First-principles data

Crystal	Symmetry	Case	Method	Remark	Result	experiment
(0001) delta-GaSe surface	P6_3mc	-	r²SCAN+rVV10	-	surface energy σ 0.13 J/m^2	-
(010) Be3Ru surface	Pnma	-	r2SCAN meta-GGA	-	surface energy σ 2.42 J/m^2	-
Pt3NiH2	R-3m	-	r2SCAN meta-GGA	-	atomic volume 10.2 Å^3/atom	-
Rh2CrFe2LiO8	P4_32_12	-	r²SCAN+U	-	magnetic moment per atom 0.50 Bohr magnetons per atom	-
VAgCs2Se4	Fddd	-	r²SCAN+rVV10	-	magnetic moment per atom 0.00 Bohr magnetons per atom	-
CuRb3O2	P4_12_12	-	r²SCAN+U	-	ρ_calc 4.17 g/cm^3; E_compound − E_competing phases 8 meV per atom	-
(10-11) Os3Tc2C surface	P6_3/mmc	-	r2SCAN meta-GGA	-	surface energy σ 2.77 J/m^2	-
AlGa3N4	P6_3mc	-	r2SCAN meta-GGA	-	ρ_calc 5.45 g/cm^3; E_compound − E_competing phases 2 meV per atom; cohesive energy per atom 4.80 eV/atom	-
SnMn2	P31m	-	r2SCAN meta-GGA	-	computed bandgap energy 0.00 eV	-
CsSb2O6	Fd-3m	-	r²SCAN+rVV10	-	atomic volume 15.3 Å^3/atom	-
Cu3Li2K2Ge2C6	P-3m1	-	DFT (PBEsol)	-	modulus of elasticity in shear 39 GPa; elastic modulus (E) 99 GPa	-
SnInAu2Li4	P4/mmm	-	r²SCAN, for the best-conducting or the mean polarisation	-	first plasmon energy Ep (best-conducting or mean polarisation) 10.10 eV	-
ZnHgI4	I4_1cd	-	r2SCAN meta-GGA	-	modulus of elasticity in shear 4 GPa; elastic modulus (E) 11 GPa	-
TiKO2	R-3m	-	r2SCAN meta-GGA	-	computed bandgap energy 0.00 eV	-
SrNi9	P-6	-	r2SCAN meta-GGA	-	ρ_calc 6.91 g/cm^3; E_compound − E_competing phases 40 meV per atom; cohesive energy per atom 4.34 eV/atom; N(EF) 1.08 per eV per atom	-
Li2Te	Pnma	-	HSE06 hybrid DFT	-	ΔHf -1.13 eV/atom	Li2Te (Fm-3m): formation enthalpy -85 kcal/mol (298 K)
(102) BiNd2O2 surface	I4/mmm	-	DFT (PBEsol)	-	workfunction 3.31 eV	-
CaLiPO4	P31c	-	PBE0	-	atomic volume 11.8 Å^3/atom	volume 11.63 Å³/atom (diffraction)
(001) Sn2TiPb4TeO13 surface	P2_1	-	r2SCAN meta-GGA	-	surface energy σ 0.81 J/m^2	-
(110) AlMnSi surface	P4/nmm	-	r2SCAN meta-GGA	-	workfunction 4.14 eV	-
Os4AlSi3	R3	-	r2SCAN meta-GGA	-	atomic volume 13.4 Å^3/atom	-
(11-21) Cr3N surface	P6_322	non-spin-polarized	DFT (PBEsol)	-	workfunction 4.81 eV	-
SiB4O8	C2	-	r2SCAN meta-GGA	-	ρ_calc 2.81 g/cm^3; E_compound − E_competing phases 54 meV per atom; cohesive energy per atom 6.61 eV/atom	-
(110) PdLi3 surface	Fm-3m	-	r2SCAN meta-GGA	-	workfunction 3.20 eV	-
ZnGe3Si4As2	I-4m2	temperature: 300	Boltzmann equation in r²SCAN	-	r²SCAN-calculated mean κph at 300 K 34.0 W/m·K; smallest principal value of the lattice thermal conductivity tensor at 300 K from the Boltzmann transport equation with r²SCAN 19.90 W/m·K; max/min LTC anisotropy at 300 K (DFT-r2SCAN + BTE) 2.06; ⟨Γ/ω⟩ (phonon BTE, r2SCAN, 300 K) 0.31 %; fraction of the phonon thermal conductivity carried by interband tunneling at 300 K (r2SCAN BTE) 0.34 %	-
(100) FeMnSi2 surface	P2_1	-	r2SCAN meta-GGA	-	workfunction 4.29 eV	-
ZnMg2O3	Immm	-	TASK	-	computed Eg,dir^TASK − Eg,fund^TASK 0.79 eV	-
PtGeS	Pca2_1	-	r2SCAN meta-GGA	-	r2SCAN high-frequency relative permittivity 15.63	-
Be8Ni4Ge	I4/m	-	r2SCAN meta-GGA	-	ρ_calc 5.38 g/cm^3; E_compound − E_competing phases 68 meV per atom; cohesive energy per atom 4.33 eV/atom; N(EF) 0.21 per eV per atom	-
Nd3WCr2B12	Cmmm	-	HSE06 hybrid DFT	4f levels left out	computed bandgap energy 0.00 eV	-
(01-18) Zr2Hf2CN3 surface	R-3m	-	r2SCAN meta-GGA	-	workfunction 2.35 eV	-
Bi3Ga4As	I-42m	-	r2SCAN meta-GGA	-	atomic volume 29.4 Å^3/atom	-